{"compound": "epsilon-dititanium nitride", "space_group": "P42/mnm", "method": "r2SCAN", "volume [Å³ per atom]": 12.3, "observed": "volume = 12.37 Å³/atom (diffraction)"}
{"compound": "VSi4C5", "space_group": "R3m", "method": "PBEsol+SOC", "net magnetic moment [μB per atom]": 0.04}
{"compound": "AlRu4Nb2Ti", "space_group": "R-3m", "method": "PBEsol", "formation energy [eV per atom]": -0.56}
{"compound": "Sr2NF", "space_group": "Fd-3m", "method": "r2SCAN+D3(BJ)", "mean electron effective mass [electron masses]": 0.39}
{"compound": "CoRhMnGe", "space_group": "F-43m", "method": "r2SCAN-L", "volume [Å³ per atom]": 12.9}
{"compound": "BiYBa4O8", "space_group": "Cmmm", "method": "SevenNet-0 (machine-learned potential)", "remark": "without LO-TO splitting", "highest zone-center phonon frequency [cm⁻¹]": 635}
{"compound": "Al4RuNiCo2", "space_group": "Pmm2", "method": "PBEsol", "longitudinal speed of sound in a polycrystal [km/s]": 7.209, "transverse speed of sound in a polycrystal [km/s]": 4.168, "elastic Debye temperature [K]": 603.4}
{"compound": "Rb2MoBr6", "space_group": "Fm-3m", "method": "rVV10+U", "calculated band gap [eV]": 0.00}
{"compound": "Cd2Zn4S2TeSe3", "space_group": "Cm", "system": "+2% uniaxial strain along [001], other dimensions held", "method": "r2SCAN", "hole mass (harmonic mean over directions) [m_e]": 0.297, "energy relative to the unstrained cell [meV/atom]": 2.640, "uniaxial stress, positive in tension [GPa]": 1.900}
{"compound": "CdAu2SiSe3Te", "space_group": "Cm", "system": "at 0.5 GPa", "method": "PBEsol", "density [g/cm³]": 7.539, "mean distance to the nearest neighbour [Å]": 2.436, "mean distance from the Au site to its 4 nearest neighbours [Å]": 2.669}
{"compound": "Al2Mn", "space_group": "P4/mmm", "system": "spins parallel", "method": "AM05+SOC", "remark": "doubtful", "net magnetic moment [μB per atom]": 0.33}
{"compound": "AgNCO", "space_group": "P21/m", "system": "at 4.5 GPa", "method": "evGW@r2SCAN", "calculated smallest direct gap [eV]": 5.783}